Computed values

1. SnGe5Te3Se3, sheet: DFT-PBEsol electron band mass 0.11 m_e
2. α-Si3N4, biaxial ε∥ = +1.5%, (11-20) plane: DFT-PBEsol volume per atom 10.7 A^3/atom; vs measured: unstrained Si3N4 (P31c): volume = 10.49 Å³/atom (diffraction)
3. ordered Si0.5Ge0.5 (P6_3/mmc): MACE-MPA-0 (machine-learned potential) formation energy from the elements 0.35 eV/atom
4. Au3CdPb (P3m1), -1.5% axial strain in the [11-20] direction: DFT-PBEsol mean ε_trans 0.742 %
5. B20 CoSi (P213): DFT (LDA) volume per atom 10.4 A^3/atom
6. ordered Al0.75Ga0.25Sb (P-43m), biaxial ε∥ = +2%, (001) plane: mBJ calculated energy band gap 0.88 eV
7. PbZnGeSe4 (I-4): PET-MAD-S 1.6+D3(BJ) (machine-learned potential) (remark: without LO-TO splitting) highest phonon wavenumber at q = 0 (without LO–TO splitting) 270 cm-1
8. Cd4SSeTe2 (Pm): DFT (LDA) near-Fermi-level density of states (DOS, window half-width ≈ 0.2 eV) 0.259 states/eV per atom
9. zinc blende GaN (F-43m): GFN1-xTB (tight binding) volume per atom 12.9 A^3/atom; vs measured: GaN (P63mc): volume = 11.52 Å³/atom (diffraction)
10. ZrSi4C3Ge2 (R3m): rev-vdW-DF2 calculated energy band gap 0.00 eV
11. MgBeZn2S4 (R3m), +2.4% axial strain in the [1-100] direction: DFT-HSE06 calculated energy band gap 3.89 eV
12. TiNbRu2 (P4/mmm): DFT-PBE near-Fermi-level density of states (DOS, window half-width ≈ 0.2 eV) 0.749 states/eV per atom, mean Fermi velocity ⟨vF⟩ 3.535 10⁵ m/s
13. MgSc2V2Cd (Cmmm), ε_biax = +2.4% in the (001) plane, all other strains zero: DFT-PBEsol near-Fermi-level density of states (DOS, window half-width ≈ 0.2 eV) 0.665 states/eV per atom, strain energy 9.218 meV/atom, mean in-plane normal stress in the tension-positive convention 3.212 GPa
14. InBNSb (Cm), at 1.5 GPa: DFT (LDA) volume per atom 16.9 A^3/atom
15. Na3LiFe4S8 (P1): DFT-PBEsol (remark: doubtful: it includes the strain energy of another functional's geometry) formation energy from the elements -0.67 eV/atom
16. SnSrTiZrO6 (F-43m): DFT-HSE06 calculated lowest direct bandgap 4.014 eV
17. Ti2Ge (R-3m): DFT (LDA) calculated energy band gap 0.00 eV
18. WMo2C3 (P-6m2): DFT-r2SCAN elastic tensor component C33 926.6 GPa, elastic tensor component C44 281.1 GPa, Poisson's ratio (Voigt–Reuss–Hill average) 0.213, longitudinal sound velocity vl (polycrystalline) 8.163 km s⁻¹, transverse acoustic velocity vT in polycrystalline form 4.928 km s⁻¹, elastic-constant Debye temperature TD 743.9 K
19. 2H-SnS2 (P-3m1), biaxial ε∥ = -0.8%, (0001) plane: DFT (LDA) volume per atom 21.4 A^3/atom
20. K2SnO3 (Pnma), biaxial ε∥ = +1.5%, (100) plane: DFT-PBEsol unit-cell edge length a 5.732 Å, unit-cell parameter b 10.49 Å, unit cell dimension c 7.079 Å, ρ_calc 3.821 g/cm³, average nearest-neighbor distance 2.230 Å, shortest center-to-vertex distance in the K coordination polyhedron 2.672 Å; vs measured: K2SnO3 (Pnma): a = 5.74, b = 10.34, c = 7.14 Å (diffraction, on the paper's own axes); unstrained K2SnO3 (Pnma): density = 3.83 g/cm³ (X-ray density, X-ray diffraction)
21. Cs2Cu2TiSe4 (P4_2/mcm): DFT-PBEsol unit-cell edge length a 5.784 Å, unit cell dimension c 14.21 Å, ρ_calc 5.285 g/cm³, average nearest-neighbor distance 2.685 Å, shortest center-to-vertex distance in the Cs coordination polyhedron 3.638 Å, longest Cs bond length in the first coordination shell 4.214 Å; vs measured: a = 5.852, c = 14.234 Å (153 K, diffraction)
22. Ag: PBE+rVV10L volume per atom 17.4 A^3/atom; vs measured: volume = 17.06 Å³/atom (diffraction)
23. BiTe (F-43m): PET-MAD-S 1.6 (machine-learned potential) (remark: doubtful: it includes the strain energy of another functional's geometry) formation energy from the elements 0.32 eV/atom; vs measured: BiTe (P-3m1): formation enthalpy = -34 kJ/mol (298 K, EMF of concentration cells)
24. ordered W0.5Mo0.5S2 (P-6m2), biaxial ε∥ = -3%, (0001) plane: PBE0 calculated lowest direct bandgap 3.312 eV; vs measured: unstrained W0.5Mo0.5S2 (alloy, P63/mmc): smallest direct gap = 1.92 eV (80 K, reflectance)